Calculated properties

[MACE-MPA-0 (machine-learned potential)] cadmium hafnium tin oxide (Cd3Hf2SnO9) (No. 156): lowest zone-center optical phonon frequency (negative if imaginary) = -237.5 cm^-1
[EAM (force field)] intermetallic AgCuAl2 (No. 10) (remark: doubtful: it relaxed to a cell whose proportions differ from the given one's by over 8%): lowest zone-center optical phonon frequency (negative if imaginary) = 91.63 cm^-1
[PBEsol+D3] BPS4 (I222), +3.6% biaxial strain in the (001) plane, other dimensions held: lowest zone-center optical phonon frequency (negative if imaginary) = 80.84 cm^-1
[PBE] orthorhombic tridymite (silica) (No. 20): lowest zone-center optical phonon frequency (negative if imaginary) = 35.47 cm^-1
[PET-OMat-S (machine-learned potential)] Zn2AsBr (No. 160), strained +1.5% in shear between [0001] and [1-100] (remark: doubtful: it relaxed to a cell whose proportions differ from the given one's by over 8%): lowest zone-center optical phonon frequency (negative if imaginary) = 38.18 cm^-1
[PBE+D3(BJ)] orthorhombic vanadium pentoxide (No. 59): lowest zone-center optical phonon frequency (negative if imaginary) = 67.97 cm^-1, ε∞ (isotropic average) = 5.592, static refractive index n(0) averaged over directions = 2.365 [expt.: electronic permittivity = 4, refractive index = 2.42]
[PBE] L12 LaPd3 (Pm-3m), -3% biaxial strain in the (001) plane, other dimensions held: lowest zone-center optical phonon frequency (negative if imaginary) = 100.8 cm^-1
[LDA] lithium oxide (Li2O) (No. 224), under 2 GPa: lowest zone-center optical phonon frequency (negative if imaginary) = -157.8 cm^-1
[PBE] cubic double perovskite BYNO: lowest zone-center optical phonon frequency (negative if imaginary) = -87.73 cm^-1, ε∞ (isotropic average) = 4.801, static refractive index n(0) averaged over directions = 2.191, linear birefringence (e-ray index minus o-ray index) = 0.000
[PBE] cubic perovskite potassium magnesium fluoride, biaxially strained by +1% in the (110) plane, cell otherwise fixed: lowest zone-center optical phonon frequency (negative if imaginary) = 133.4 cm^-1, ε∞ (isotropic average) = 2.042, static refractive index n(0) averaged over directions = 1.429 [expt.: unstrained KMgF3 (Pm-3m): electronic permittivity = 1.85 (single crystal, infrared reflectivity at room temperature), refractive index = 1.404 (powder, at 589 nm, grain immersion)]
[PBE] Al2AsSb (R3m), -1.6% biaxial strain in the (0001) plane: lowest zone-center optical phonon frequency (negative if imaginary) = 58.78 cm^-1
[SevenNet-0 (machine-learned potential)] tetragonal rutile tin dioxide, under uniaxial strain of -3% in the [001] direction: lowest zone-center optical phonon frequency (negative if imaginary) = 103.2 cm^-1
[MACE-MPA-0+D3(BJ) (machine-learned potential)] lanthanum scandate (LaScO3) (No. 156): lowest zone-center optical phonon frequency (negative if imaginary) = 123.2 cm^-1
[MACE-MPA-0 (machine-learned potential)] magnesium cadmium mercury selenide (Mg2CdHg2Se5) (No. 119): lowest zone-center optical phonon frequency (negative if imaginary) = 21.57 cm^-1
[PET-OMAD-S (machine-learned potential)] cobalt aluminide (CoAl) (No. 198): lowest zone-center optical phonon frequency (negative if imaginary) = 129.0 cm^-1
[PBEsol] intermetallic NiInSn (No. 216): lowest zone-center optical phonon frequency (negative if imaginary) = 141.4 cm^-1
[PET-OMat-S (machine-learned potential)] δ1-molybdenum mononitride, -1.5% (0001) biaxial strain: lowest zone-center optical phonon frequency (negative if imaginary) = 369.0 cm^-1
[PBE+D3(BJ)] boron nitride (BN), sheet: lowest zone-center optical phonon frequency (negative if imaginary) = 804.0 cm^-1
[MACE-MPA-0 (machine-learned potential)] intermetallic NbMo (No. 65), -1% (001) biaxial strain: lowest zone-center optical phonon frequency (negative if imaginary) = 172.6 cm^-1
[LDA] trigonal Te (P3121), -0.5% biaxial strain in the (10-10) plane: lowest zone-center optical phonon frequency (negative if imaginary) = 79.23 cm^-1
[PET-OMat-S (machine-learned potential)] indium gallium aluminum nitride (InGa3Al2N6) (No. 115): lowest zone-center optical phonon frequency (negative if imaginary) = 92.66 cm^-1
[Stillinger-Weber (force field)] CdHgSeTe (No. 160): lowest zone-center optical phonon frequency (negative if imaginary) = 52.10 cm^-1
[PBEsol] strontium hafnium titanium oxide (Sr2HfTiO6) (No. 87): lowest zone-center optical phonon frequency (negative if imaginary) = -28.18 cm^-1
[PBEsol] ZrS2, sheet: lowest zone-center optical phonon frequency (negative if imaginary) = 158.6 cm^-1